monoclinic Sr$_{2}$SnGaSi [Pm]
functional: HSE06
volume: 28.0 Å³ per atom

trigonal CaZn$_{2}$P$_{2}$ [P$\bar{3}$m1], +3% equibiaxial strain in (0001)
functional: PBEsol
lowest optical phonon at the zone centre (negative if imaginary): 83.93 cm⁻¹
mean lattice thermal conductivity at 300 K: 5.050 W/(m K)
lattice thermal conductivity across the c axis at 300 K: 5.575 W/(m K)
lattice thermal conductivity along the c axis at 300 K: 3.998 W/(m K)
mean lattice thermal conductivity at 300 K with a single isotope of each element: 5.187 W/(m K)
experiment: unstrained CaZn2P2 (P-3m1): thermal conductivity = 3.3 W/(m K) (295 K, experimental lattice thermal conductivity)